First-principles data

Ga₄SbAs₃ (P6₃mc) by DFT (PBEsol) → volume 24 Å³/atom
InAlB₂P₄ (I-42m) by MACE-MPA-0 (machine-learned potential) → volume 17 Å³/atom
Cd4Pd2GaAl (P-6m2), +1.2% biaxial strain in the (0001) plane by r2SCAN-L → volume 19 Å³/atom
GaBi₄Se₇ (gallium bismuth selenide) (P-3m1) by rVV10 → volume 29 Å³/atom
La3Au2Sn4 (C2/m) by r2SCAN meta-GGA → volume 28 Å³/atom
Ti₃Te₄ (titanium telluride) (R-3), (0001) in-plane biaxial strain of +1% by r2SCAN+D3(BJ)-ATM → volume 28 Å³/atom
Cs2TiF2Cl4 (C2/m) by DFT-LDA → volume 25 Å³/atom
Mg₂Ni₃O₈ (magnesium nickel oxide) (C2/m) by r2SCAN meta-GGA → volume 10 Å³/atom
Y3InTe6 (R3m) by rev-vdW-DF2 → volume 33 Å³/atom
Ta₄Ir₅Sb₅ (tantalum iridium antimonide) (I-4) by DFT (PBEsol) → volume 21 Å³/atom
spinel-type dilithium molybdate by DFT (PBEsol) → volume 11 Å³/atom; vs measured: Li2MoO4 (R-3): volume = 13.49 Å³/atom (150 K, diffraction)
niobium subcarbide (Nb₂C) (P-3m1) by HSE06 hybrid DFT → volume 14 Å³/atom
LaZrO₂ (lanthanum zirconium oxide) (R-3m) by r2SCAN meta-GGA → volume 14 Å³/atom
Au₂CuSn₄ intermetallic (C2/m), under an applied pressure of 0.5 GPa by r2SCAN meta-GGA → volume 22 Å³/atom
BaPrAlO₄ (barium praseodymium aluminum oxide) (Fmm2) by N12 (remark: doubtful: it relaxed to a cell whose proportions differ from the given one's by over 8%) → volume 13 Å³/atom
CaCuAs (calcium copper arsenide) (I4₁md) by rMS-RPBEl → volume 21 Å³/atom